Compound	Symmetry	Case	measured	Method	Remark	Result
Ta4Fe4BiSb3	P-43m	-	-	rSCAN	-	electron band mass 0.36 m₀
tungsten tin sulfide WSn3S8	R-3m	-	-	MACE-MPA-0 (machine-learned potential)	-	compression modulus 36 GPa
Ni-Fe compound NiFe	P4/nmm	-	NiFe (alloy, Fm-3m): saturation moment per atom 1.64 μB (magnetic induction)	PBE	-	magnetic moment per atom 1.55 μB/atom
TaFePbSnO6	F-43m	-	-	PBE	not the ground state; doubtful: it includes the strain energy of another functional's geometry	enthalpy of formation -1.64 eV per atom
MoWSSe3	Cm	two-dimensional structure, 1 layer	-	HSE06	-	calculated E_gap 2.09 eV
B1 PbSe(110) slab	-	8.8 Å film	bulk PbSe (rocksalt, Fm-3m): smallest direct gap 0.29 eV (300 K, direct)	HSE06	-	calculated minimum direct energy gap 1.792 eV
ordered ZnS0.5Se0.5	P3m1	neutral V_Se center (site 2 of 3), 36-atom cell	-	HSE06@PBE	-	calculated widest band gap in the vicinity of the Fermi level 2.447 eV; calculated HOMO-LUMO energy gap ΔEHL 2.447 eV
ordered AlP0.5As0.5(11-20) slab	R3m	11.8 Å film	-	HSE06	-	calculated minimum direct energy gap 2.194 eV
hafnium vanadium sulfide HfVS4	P2/m	two-dimensional structure, 1 layer	-	LDA	-	WF 5.97 eV
monoclinic NbTe2	C2/m	neutral Te vacancy (site 3 of 3), 27-atom cell, Nb-rich	-	PET-OMAD-S (machine-learned potential)	-	E_f 1.88 eV
LiNa3C2O6	Cm	-	-	PBE	-	direction-averaged optical dielectric constant 2.292; zero-frequency electronic refractive index (directional average) 1.514
ordered In0.5Ga0.5Se	P-3m1	two-dimensional structure, 1 layer	-	r²SCAN+D4	doubtful: it includes the strain energy of another functional's geometry	enthalpy of formation -0.60 eV per atom